DFT results

When rutile tantalum dioxide (+1.5% shear strain between [001] and [100]) is calculated with GGA-PBEsol, the calculated VBM–CBM gap is 0.00 eV. In experiments on TaO2 (P42/mnm), the band gap is 0.3 eV (film, spectroscopic ellipsometry).

We ran PBE0@PBE on ordered Cd0.5Hg0.5S in P3m1, trigonal (+1.5% biaxial strain in the (0001) plane, other dimensions held) and found that its calculated VBM–CBM gap is 1.80 eV.

When MgBrI in P3m1, trigonal (+1.6% uniaxial strain along [11-20]) is calculated with GLLB-SC, the calculated VBM–CBM gap is 5.65 eV.

We ran SCAN on RuSi2 in Fm-3m (on the lattice of CoSi2) and found that its calculated VBM–CBM gap is 0.00 eV.

When ordered Hf0.5Zr0.5S2 in P-3m1, trigonal (-4.5% uniaxial strain along [1-100], other dimensions held) is calculated with PBE+D3(BJ), the calculated VBM–CBM gap is 0.38 eV.

When ordered Mg0.4Hg0.6O in Imm2, orthorhombic is calculated with GGA-PBEsol, the calculated VBM–CBM gap is 0.28 eV.

When ordered ZnSe0.5Te0.5 in Pmc2_1, orthorhombic (Pm order with 67% unlike pairs) is calculated with HSE06@PBE, the calculated VBM–CBM gap is 2.02 eV. Experimentally, ZnSe0.5Te0.5 (alloy, F-43m) has a band gap of 2.12 eV.

We ran HSE on Sn6S5Se in Amm2 (at 1 GPa) and found that its calculated VBM–CBM gap is 0.31 eV.

When Cr3B4 in Immm, orthorhombic (+2% biaxial strain in the (001) plane) is calculated with RPBE, the calculated VBM–CBM gap is 0.00 eV. Measurements on unstrained Cr3B4 (Immm) find a band gap of 0 eV (metallic, no gap).

We ran GGA-PBEsol on ordered HgS0.5Se0.5 in P-4m2, tetragonal (+1% uniaxial strain along [001], other dimensions held) and found that its calculated VBM–CBM gap is 0.00 eV.

When 2H-aluminum nitride (+1.5% biaxial strain in the (0001) plane, other dimensions held) is calculated with GGA-PBE, the calculated VBM–CBM gap is 3.73 eV. In the lab, unstrained AlN (adamantine, P63mc) shows a band gap of 6.2 eV (300 K).

We ran mBJ on ordered Hf0.75Zr0.25O2 in P1, triclinic and found that its calculated VBM–CBM gap is 5.18 eV.